Computed values

FrCdP(100) surface (space group P4/nmm, tetragonal), film thickness 15.7 Å by hybrid DFT (HSE06) => calculated band gap 0.72 eV
BaMg₆Ag₂ (space group P4/mmm, tetragonal), magnesium-site indium (site 2 of 3), doped with 8.33% indium by DFT (r2SCAN) (remark: doubtful: the k-mesh, or the interpolation on it, may be too coarse) => lattice constant a 4.530 Å, lattice constant c 10.89 Å
In₆AlP₆As (space group P1, triclinic), phosphorus-site selenium (site 4 of 6), 1 out of 12 by hybrid DFT (HSE06) => calculated widest gap near the Fermi level 1.254 eV, calculated gap between filled and empty levels 0.000 eV
Cd₂Hg₄Zn₆Te₅Se₇ (space group C2, monoclinic) by N12 (remark: doubtful: it includes the strain energy of another functional's geometry) => energy of mixing from CdHg2Zn3Se6 and CdHg2Zn3Te6 in the Pmm2 structure 7.192 meV/atom
Ag3I2ClBr6 (space group C2/m) by PBEsol+D3 => calculated band gap 0.27 eV
Ca3Cu7Mg2 (space group R-3m) by DFT (PBEsol) => density of states within about 0.4 eV of the Fermi level 0.510 states/eV per atom, shear modulus (Hill average) 23.84 GPa, Young's modulus (Hill average) 63.95 GPa, elastic constant C11 94.01 GPa, elastic constant C12 49.49 GPa, elastic constant C13 50.40 GPa
Zr₂NbVO₈F₂ (space group Cm, monoclinic) by DFT (r2SCAN) (remark: doubtful) => hole mass (harmonic mean over directions) 6.042 m_e
Ga₂AlAsTe₃(010) surface (space group Cm, monoclinic), film thickness 4.1 Å by DFT (PBEsol) => surface energy 0.37 J/m2
PtTe (space group R3̄m, rhombohedral), platinum-site germanium, 1 out of 14 by PET-MAD-S 1.6 (machine-learned potential) (remark: doubtful: it includes the strain energy of another functional's geometry) => substitution energy 0.96 eV
HfZrMoZn (space group P4mm) by DFT (r2SCAN) => lattice constant a 3.390 Å, lattice constant c 6.407 Å
ceria (CeO2) (space group Fm-3m), (111) surface, 12.5 Å film by optB88-vdW => ionization energy 6.44 eV; vs experiment: CeO2 (Fm-3m): ionisation energy = 7.55 eV (film, (111) face, photoelectron spectroscopy)
CsRb3Tl2Cl10 (space group Pmm2) by optB88-vdW => calculated band gap 2.24 eV
Mg₇TiH₁₆ (space group Fm3̄m, cubic), neutral interstitial magnesium, 24-atom supercell, elemental reference states by mBEEF => formation energy 3.45 eV
CsAgBr₂Cl (space group I4/mmm, tetragonal), neutral bromine-on-silver antisite defect (4-fold site), periodic cell with 30 atoms by DFT (PBEsol) (remark: doubtful: the moment doesn't fit the electron count, so bands are partly filled on this k-mesh) => net spin moment of the cell 0.518 μB, largest spin moment on one atom 0.060 μB
Al₃PO₇ (space group R3m, rhombohedral), neutral aluminum-site vacancy, 33-atom supercell, elemental reference states by MS-B86bl => formation energy 11.92 eV
Ta₃W₅C₃N₅ (space group Pm, monoclinic), neutral nitrogen-site vacancy (site 4 of 5), 32-atom supercell, elemental reference states by hybrid DFT (HSE06) (remark: doubtful: it includes the strain energy of another functional's geometry) => formation energy 0.43 eV